hybrid DFT (HSE06) predicts that an ordered In$_{0.2}$Ga$_{0.8}$P(100) slab (No. 119) (d$_{slab}$ = 7.8 Å) has a surface energy per unit area of 0.78 J/m^2.

hybrid DFT (HSE06) predicts that Ta$_{5}$Mo$_{3}$ (No. 12) has a density of states N(E) averaged over approximately E$_{F}$ ± 0.4 eV of 0.638 states/eV per atom.

rev-vdW-DF2 gives Pt$_{5}$Sn$_{2}$ (No. 123) (remark: doubtful: it includes the strain energy of another functional's geometry) a formation energy per atom of -0.17 eV atom⁻¹.

rVV10 gives a two-dimensional structure of ordered Sb$_{2}$SSe$_{0.5}$Te$_{1.5}$ (No. 8) (1L) a calculated minimum vertical band gap of 0.958 eV.

WC predicts that an InGa$_{2}$P$_{3}$(100) slab (No. 5) (d$_{slab}$ = 11.8 Å) has an electron affinity (EA) of 3.92 eV.

hybrid DFT (HSE06) predicts that an indium substitutional on gallium in ordered CuGaSe$_{1.5}$Te$_{0.5}$ (No. 5) (1 of 8 replaced) has a calculated widest band gap in the vicinity of the Fermi level of 1.265 eV and a calculated highest occupied to lowest unoccupied eigenvalue gap of 1.265 eV.

DFT-LDA predicts that a Ca$_{2}$Ir$_{2}$In(100) slab (No. 127) (d$_{slab}$ = 10.3 Å) has a work function φ of 2.46 eV.

BEEF-vdW gives a Ga$_{2}$AlBAs$_{4}$(11$\bar{2}$0) slab (No. 160) (d$_{slab}$ = 7.7 Å) a calculated minimum vertical band gap of 1.307 eV.

DFT (r2SCAN) gives Ni$_{5}$S$_{8}$ (No. 12) a calculated density of 4.712 g/cm³, a mean distance to the closest neighbouring atom of 2.194 Å, an a-axis lattice constant of 9.419 Å, a unit cell dimension b of 6.565 Å, a length of lattice vector c of 6.400 Å and a lattice angle β of the conventional cell of 101.6 °.

DFT (PBEsol) predicts that a PtNi$_{4}$Cu$_{4}$(100) slab (No. 139) (d$_{slab}$ = 15.2 Å) has a magnetic moment of 0.13 μ_B/atom.

sX-LDA predicts that the (100) surface of CdTe (Pnma) (14.1 Å film) has a calculated band gap E$_{g}$ of 1.19 eV. Experimentally, CdTe (F-43m) has a band gap of 1.4 eV (p-type electrode).

PET-OMat-S (machine-learned potential) gives an aluminum substitutional on magnesium in Mg$_{3}$Zr$_{4}$ (No. 176) (1 of 12 replaced) an energy of substitution of -0.57 eV.

DFT (r2SCAN) gives ScAgGa (No. 194) an a-axis lattice constant of 4.456 Å, a length of lattice vector c of 6.429 Å, a calculated density of 6.687 g/cm³, a mean distance to the closest neighbouring atom of 2.726 Å and a shortest interatomic distance of 2.572 Å.

hybrid DFT (HSE06) gives a neutral aluminum antisite on the gallium site (site 4 of 5) in Ga$_{5}$AlP$_{2}$As$_{4}$ (No. 25) (simulation box of 24 atoms) a calculated widest band gap in the vicinity of the Fermi level of 1.986 eV and a calculated highest occupied to lowest unoccupied eigenvalue gap of 1.986 eV.

DFT (r2SCAN) gives a Pd$_{2}$NiAu(11$\bar{2}$0) slab (No. 166) (d$_{slab}$ = 9.6 Å) a calculated band gap E$_{g}$ of 0.00 eV.

hybrid DFT (HSE06) gives a neutral indium vacancy in AgIn$_{2}$ (No. 225) (In-rich limit, 24-atom supercell) (remark: doubtful: it includes the strain energy of another functional's geometry) a defect formation energy of 1.00 eV.

DFT (r2SCAN) predicts that a Nb$_{4}$Ni(010) slab (No. 69) (d$_{slab}$ = 4.3 Å) has a work function φ of 4.31 eV.

hybrid DFT (HSE06) predicts that Zr8C2SO (C2/m) has a formation energy per atom of -1.10 eV atom⁻¹.

r2SCAN+rVV10 predicts that a ruthenium substitutional on iron in full-Heusler Co$_{2}$FeAl (1 of 8 replaced) has a density of states N(E) averaged over approximately E$_{F}$ ± 0.4 eV of 0.336 states/eV per atom, an electron spin polarization in an energy window around E$_{F}$ of 10.19 %, a net spin magnetization integrated over the cell of 40.1 μB and a max. atomic spin moment m$_{s}$ of 2.959 μB.

DFT (PBEsol) predicts that a neutral titanium vacancy in ordered Mg$_{0.5}$Zn$_{0.5}$TiPd$_{2}$ (No. 166) (simulation box of 32 atoms) has a density of states N(E) averaged over approximately E$_{F}$ ± 0.4 eV of 0.822 states/eV per atom.

HSE12s gives a germanium substitutional on carbon in antiperovskite Ni$_{3}$ZnC (1 of 8 replaced) a density of states N(E) averaged over approximately E$_{F}$ ± 0.4 eV of 0.308 states/eV per atom.

SG4 predicts that MgV2Rh3 (P4/mmm) has a calculated band gap E$_{g}$ of 0.00 eV.

DFT (PBEsol) predicts that Fe substituting for Ni in Co5NiGe2Si4 (Pmm2) (1 in 4) has a density of states N(E) averaged over approximately E$_{F}$ ± 0.4 eV of 0.621 states/eV per atom, an electron spin polarization in an energy window around E$_{F}$ of -5.55 %, a net spin magnetization integrated over the cell of 5.354 μB and a max. atomic spin moment m$_{s}$ of 0.505 μB.

HLE16 predicts that a CsPb$_{2}$Cl$_{5}$(100) slab (No. 71) (d$_{slab}$ = 4.3 Å) has a calculated band gap E$_{g}$ of 4.74 eV. Experimentally, CsPb2Cl5 (I4/mcm) has an optical gap of 4.27 eV (from a direct Tauc plot, at an unstated temperature, by optical absorption, on a thin single-crystal plate).